Simulation summary

Compound	Space group	System	Method	Volume [Å³/atom]	experimental value
TiN (titanium(III) nitride)	-	-2.4% [110] uniaxial strain	SevenNet-0 (machine-learned potential)	9.5	unstrained TiN (Fm-3m): volume = 9.51 Å³/atom (diffraction)
TaP	I41md	at 8 GPa	PET-OMAD-S (machine-learned potential)	14.9	-